Calculated properties

## YSc<sub>2</sub>InN<sub>4</sub> (R3m), -1.2% isotropic strain within the (0001) plane
MACE-MPA-0+D3(BJ) (machine-learned potential) results
energy relative to the unstrained cell: 4.816 meV/atom
mean in-plane stress, positive in tension: -5.307 GPa

## CrFeB8 (P2/m)
PBE results
remark: doubtful
density of states within about 0.2 eV of the Fermi level: 0.183 states/eV per atom

## Ni<sub>3</sub>Sb (Pmmn), ε = +2% along [001], all other strain components zero
PBE results
computed band gap: 0.00 eV

## Be4ReGa (F-43m), +1% uniaxial strain along [111]
PBE results
density of states within about 0.2 eV of the Fermi level: 0.534 states/eV per atom

## YB<sub>6</sub> (Pm-3m)
MACE-MPA-0 (machine-learned potential) results
bulk modulus: 168 GPa
experimental value: bulk modulus = 165.9 GPa (cubic CaB6-type, 300 K, synchrotron X-ray diffraction in diamond anvil cell)

## Sc2Se2Te, sheet, +1.5% biaxial strain in its plane
HSE03 results
computed band gap: 1.25 eV

## Ti3GaN4 (P3m1)
PBEsol results
density of states within about 0.2 eV of the Fermi level: 0.604 states/eV per atom

## Nb (Im-3m), +2% biaxial strain in the (001) plane, other dimensions held
MEAM (force field) results
energy relative to the unstrained cell: 16.38 meV/atom
mean in-plane stress, positive in tension: 6.978 GPa

## Bi4S3Te3 (Cm), +2.4% biaxial strain in the (100) plane, other dimensions held
LDA results
computed smallest direct gap: 0.497 eV
experimental value: unstrained Bi2Te1.5S1.5 (alloy, R-3m): band gap = 0.2 eV (ARPES at 10-80 K)

## ordered Ni<sub>3</sub>Ga<sub>0.5</sub>Al<sub>0.5</sub> (P4/mmm), 4.5 GPa
PBEsol results
lattice constant a: 3.499 Å
lattice constant c: 7.002 Å
density: 8.697 g/cm³
mean distance to the nearest neighbour: 2.472 Å
shortest distance from Ni to its first shell of neighbours: 2.472 Å
longest distance from Ni to its first shell of neighbours: 2.477 Å

## ZrMoC<sub>2</sub> (P4/mmm), +0.75% uniaxial strain parallel to [001]
PET-OMAD-S (machine-learned potential) results
energy relative to the unstrained cell: 1.096 meV/atom
uniaxial stress, positive in tension: 3.949 GPa

## Li2TiMoO6 (R3)
PBEsol results
remark: doubtful: it includes the strain energy of another functional's geometry
formation energy: -2.44 eV/atom

## moncheite (PtTe<sub>2</sub>)
PW91 results
computed band gap: 0.00 eV
experimental value: PtTe2 (1T monolayer, P-3m1): band gap = 0.51 eV (monolayer, film, scanning tunneling spectroscopy)

## Ti<sub>2</sub>Mo<sub>2</sub>Co<sub>5</sub>Ni (P4/mmm)
SevenNet-0 (machine-learned potential) results
elastic constant C11: 149.7 GPa
elastic constant C12: 204.0 GPa
elastic constant C13: 173.1 GPa
elastic constant C33: 277.6 GPa
elastic constant C44: 65.86 GPa

## Mg3SnSe2Te2 (Pmmm)
MS2 results
volume: 24.9 Å³/atom

## ordered Na<sub>0.5</sub>Li<sub>0.5</sub>S (P6<sub>3</sub>/mmc), +1.6% uniaxial strain parallel to [1-100]
PBEsol results
mean electron effective mass: 0.37 m_e

## BeBrCl (Pbam)
PBE+D3(BJ) results
lowest optical phonon at the zone centre (negative if imaginary): 32.04 cm⁻¹
mean electronic relative permittivity: 2.854
long-wavelength refractive index (mean over directions): 1.690

## tetragonal CaWO<sub>4</sub>, -3% isotropic strain within the (001) plane
PET-OMat-S (machine-learned potential) results
energy relative to the unstrained cell: 13.90 meV/atom
mean in-plane stress, positive in tension: -5.837 GPa

## LiGaSe2 (Ibam)
PBEsol results
formation energy: -0.81 eV/atom

## Y<sub>7</sub>AlN<sub>8</sub> (Cm)
MACE-MPA-0+D3(BJ) (machine-learned potential) results
shear modulus (Hill average): 52.66 GPa
Young's modulus (Hill average): 137.2 GPa
Poisson's ratio (Hill average): 0.302
longitudinal speed of sound in a polycrystal: 6.155 km/s
transverse speed of sound in a polycrystal: 3.276 km/s
elastic Debye temperature: 431.6 K

## HfZrS<sub>2</sub>Se<sub>2</sub> (Pm), +2.4% uniaxial strain parallel to [010]
r²SCAN+rVV10 results
computed band gap: 0.93 eV

## ordered PtSi<sub>0.25</sub>Ge<sub>0.75</sub> (Pm), +2% isotropic strain within the (001) plane
PET-MAD-S 1.6 (machine-learned potential) results
volume: 16.4 Å³/atom

## ordered Hf<sub>0.6</sub>Ti<sub>0.4</sub>N (R-3m), -0.75% isotropic strain within the (0001) plane
PBEsol results
lattice constant a: 3.084 Å
lattice constant c: 38.09 Å
density: 11.13 g/cm³
mean distance to the nearest neighbour: 2.177 Å
shortest distance from N to its first shell of neighbours: 2.126 Å
longest distance from N to its first shell of neighbours: 2.228 Å

## GaAlNP (P3m1), +1.2% uniaxial strain parallel to [11-20]
PET-OMat-S (machine-learned potential) results
energy relative to the unstrained cell: 0.908 meV/atom
uniaxial stress, positive in tension: 1.538 GPa